Simulation summary

| Crystal | Symmetry | System | Theory | Remark | Result | experimental value |
|---|---|---|---|---|---|---|
| Ta5Cr4Mo | P4/mmm | - | r2SCAN | - | DOS within ~0.2 eV of E_F 0.948 states/eV per atom; arithmetic mean of the Voigt and Reuss shear moduli 57.67 GPa; E_VRH 159.8 GPa; elastic stiffness coefficient c11 363.1 GPa; elastic stiffness coefficient c12 162.9 GPa; elastic stiffness coefficient c13 166.0 GPa | - |
| monoclinic Fe5Ge2 | C2/m | no spin | MS-PBEl | - | DOS within ~0.2 eV of E_F 1.036 states/eV per atom | - |
| monoclinic FeCo2Ni | P2/m | - | SCAN+rVV10 | - | DOS within ~0.2 eV of E_F 0.671 states/eV per atom; mean carrier speed at the Fermi energy 3.589 10⁵ m/s; DOS spin polarization near E_F -60.43 %; maximum spin magnetic moment on a single atom 2.897 Bohr magnetons | - |
| cubic FeAl | Pm-3m | +3% shear strain between [001] and [110] | MN15-L | - | DOS within ~0.2 eV of E_F 1.164 states/eV per atom; mean carrier speed at the Fermi energy 3.202 10⁵ m/s; DOS spin polarization near E_F -78.53 %; maximum spin magnetic moment on a single atom 2.417 Bohr magnetons | unstrained FeAl (Pm-3m): ordered moment = 0 μB (for Fe) |
| cubic NiCo2 | Fd-3m | - | BEEF-vdW | - | DOS within ~0.2 eV of E_F 1.466 states/eV per atom; DOS spin polarization near E_F -80.35 %; arithmetic mean of the Voigt and Reuss shear moduli 72.66 GPa; E_VRH 191.1 GPa; elastic stiffness coefficient c11 249.9 GPa; elastic stiffness coefficient c12 133.3 GPa | - |
| rhombohedral HfTaMoS6 | R3 | - | LDA | - | DOS within ~0.2 eV of E_F 0.542 states/eV per atom; maximum spin magnetic moment on a single atom 0.000 Bohr magnetons | - |
| Hf3Sn | P63/mmc | - | vdW-DF-cx | - | DOS within ~0.2 eV of E_F 0.744 states/eV per atom | - |
| tetragonal Nb8In | I4/mmm | - | LDA | - | DOS within ~0.2 eV of E_F 1.097 states/eV per atom | - |
| cubic CaRuO3 | Pm-3m | - | SCAN+rVV10 | - | DOS within ~0.2 eV of E_F 0.201 states/eV per atom; DOS spin polarization near E_F -96.19 %; maximum spin magnetic moment on a single atom 1.377 Bohr magnetons | - |
| tetragonal AgZrNO | P4/mmm | - | PBEsol | - | DOS within ~0.2 eV of E_F 0.226 states/eV per atom; mean carrier speed at the Fermi energy 6.350 10⁵ m/s | - |
| rhombohedral BaCa2Ag2Ga2 | R-3m | - | rSCAN | - | DOS within ~0.2 eV of E_F 0.754 states/eV per atom | - |
| Fe7InN2 | Fm-3m | -0.75% biaxial strain in the (001) plane | PBEsol+SOC | - | DOS within ~0.2 eV of E_F 1.200 states/eV per atom; maximum spin magnetic moment on a single atom 2.960 Bohr magnetons; magnitude of the largest atomic orbital magnetic moment 0.087 Bohr magnetons | - |
| trigonal HfNbPtS6 | P3m1 | +2% uniaxial strain along [11-20], other dimensions held | HSE06+D3(BJ) | - | DOS within ~0.2 eV of E_F 0.184 states/eV per atom | - |
| Mn2RuAuSb2 | P-4m2 | - | PBEsol | - | DOS within ~0.2 eV of E_F 0.497 states/eV per atom; DOS spin polarization near E_F 61.40 %; maximum spin magnetic moment on a single atom 3.492 Bohr magnetons | - |
| RuCo4 | I4/m | - | TASK | - | DOS within ~0.2 eV of E_F 0.764 states/eV per atom; DOS spin polarization near E_F -66.54 %; maximum spin magnetic moment on a single atom 1.898 Bohr magnetons | - |
| fcc Co | - | - | PBEsol+SOC | - | DOS within ~0.2 eV of E_F 1.151 states/eV per atom; maximum spin magnetic moment on a single atom 1.624 Bohr magnetons; magnitude of the largest atomic orbital magnetic moment 0.068 Bohr magnetons | Co (cubic close-packed (fcc), nanocrystalline, Fm-3m): ordered moment = 1.8 μB (film, 21.6 nm, for Co, 300 K, SQUID magnetometry) |
| Cs3O4F | I4/mmm | at 8 GPa | PBEsol | - | DOS within ~0.2 eV of E_F 0.923 states/eV per atom | - |
| orthorhombic W6TeS3 | Amm2 | - | SCAN | - | DOS within ~0.2 eV of E_F 0.690 states/eV per atom | - |
| rhombohedral As2Ga2S3Te3 | R3m | - | TM | doubtful: the average over energy may be far from the value at the Fermi level itself, and can even change the other way | DOS within ~0.2 eV of E_F 0.142 states/eV per atom | - |
| Ti2InN | P63/mmc | - | PBEsol+SOC | - | DOS within ~0.2 eV of E_F 0.558 states/eV per atom | - |
| monoclinic MnPtPdNi | P2/m | - | r2SCAN | - | DOS within ~0.2 eV of E_F 0.588 states/eV per atom; mean carrier speed at the Fermi energy 4.898 10⁵ m/s; DOS spin polarization near E_F -44.23 %; maximum spin magnetic moment on a single atom 4.031 Bohr magnetons | - |
| tetragonal Hf4PtPd | P4/mmm | -1.5% biaxial strain in the (001) plane | r2SCAN | - | DOS within ~0.2 eV of E_F 0.554 states/eV per atom; strain energy per atom 4.807 meV atom⁻¹; average in-plane stress (tensile positive) -2.385 GPa | - |
| monoclinic La4CoAg2 | C2/m | at 2 GPa | PBEsol | - | DOS within ~0.2 eV of E_F 0.954 states/eV per atom | - |
| cubic TiAg | Pm-3m | - | PBEsol+SOC | - | DOS within ~0.2 eV of E_F 0.968 states/eV per atom; maximum spin magnetic moment on a single atom 0.684 Bohr magnetons; magnitude of the largest atomic orbital magnetic moment 0.003 Bohr magnetons | - |